Simulation summary

- calcium tin phosphide Ca2SnP2 (Cmc2_1): mBEEF me* 3.69 m0
- Ba3Al4O9 (R-3m): GW (G0W0@HSE06) computed band gap 6.26 eV
- VHf2S3Se3 (P3m1): GGA-PBEsol N(E) within ~0.2 eV of EF 0.230 states/eV per atom, spin polarization near EF 77.86 %, maximum atom-resolved spin moment 1.532 μ_B
- intermetallic W3Mo2Ru (P4/mmm): PET-OMAD-S (machine-learned potential) lowest zone-centre optic mode frequency (negative when imaginary) 88.97 cm⁻¹
- niobium ruthenium silicide NbRuSi (I4mm): AM05 cell volume per atom 14.1 Å³ per atom
- NbRu2Al (Fm-3m), +1% biaxial strain in the (001) plane: PET-OMat-S (machine-learned potential) cell volume per atom 15.1 Å³ per atom [measured: unstrained NbRu2Al (Fm-3m): volume 14.43 Å³/atom (diffraction)]
- ordered Mg0.5Zn0.5Te (Pmc2_1), (100) biaxial strain, ε = -2.4%: GGA-PBEsol lowest zone-centre optic mode frequency (negative when imaginary) 33.84 cm⁻¹, relative permittivity εr (electronic contribution, averaged over directions) 7.071, orientationally averaged refractive index in the long-wavelength limit 2.659
- cesium sodium tantalum selenide Cs2NaTaSe4 (I-42m): GGA-PBEsol static k value 8.2
- ordered Hf0.25Zr0.75C (Pm-3m): DFT-LDA (remark: doubtful: it includes the strain energy of another functional's geometry) enthalpy of formation -0.97 eV/atom
- ordered AlAs0.25P0.75 (Amm2): DFT-LDA (remark: doubtful: it includes the strain energy of another functional's geometry) enthalpy of formation -0.57 eV/atom
- rubidium vanadium fluoride Rb2VF4 (I4/mmm), (001) biaxial strain, ε = -0.5%: r2SCAN meta-GGA total magnetic moment per atom 0.00 μ_B/atom
- Al4PAsSb2 (P-4m2): r2SCAN meta-GGA computed smallest valence-to-conduction band gap at the same k-point 1.023 eV
- intermetallic Y3AuZn2 (P-3m1): SOGGA enthalpy of formation -0.51 eV/atom
- magnetite (Fe3O4) (Fd-3m), +1.5% uniaxial strain parallel to [001]: r2SCAN meta-GGA total magnetic moment per atom 2.00 μ_B/atom [measured: unstrained Fe3O4 (magnetite, Fd-3m): saturation moment per atom 0.57 μB (approximate value)]
- Si5CGe4 (R3m), -2% uniaxial strain along [0001]: GGA-PBEsol lowest zone-centre optic mode frequency (negative when imaginary) 57.91 cm⁻¹
- titanium nickel silicide TiNiSi4 (R-3m): HSE06 hybrid DFT N(E) within ~0.2 eV of EF 0.249 states/eV per atom
- intermetallic PdAgSn4 (P4/mmm): MACE-MPA-0 (machine-learned potential) compression modulus 62 GPa
- strontium selenide SrSe3 (Pc): PET-OMAD-S (machine-learned potential) enthalpy of formation -0.99 eV/atom
- CdSnGeZnO4 (Pm), +1.5% shear deformation between [010] and [001]: r2SCAN meta-GGA static k value 16.7
- alpha-Pt2Si: PET-OMAD-S (machine-learned potential) lowest zone-centre optic mode frequency (negative when imaginary) 69.22 cm⁻¹
- fluorite-type GeO2: r2SCAN meta-GGA enthalpy of formation -1.03 eV/atom [measured: GeO2 (phase not stated): formation enthalpy -131.7 kcal/mol (298 K)]
- L12 MnNi3 (Pm-3m), +1.6% biaxial strain in the (001) plane, other dimensions held: HSE06 hybrid DFT lowest zone-centre optic mode frequency (negative when imaginary) 191.4 cm⁻¹
- CuInSi2O6 (R32): SevenNet-0 (machine-learned potential) (remark: without LO-TO splitting) highest optical phonon frequency at Γ 817 cm⁻¹
- ZnGeAsSb (Cc): PET-MAD-S 1.6 (machine-learned potential) compression modulus 57 GPa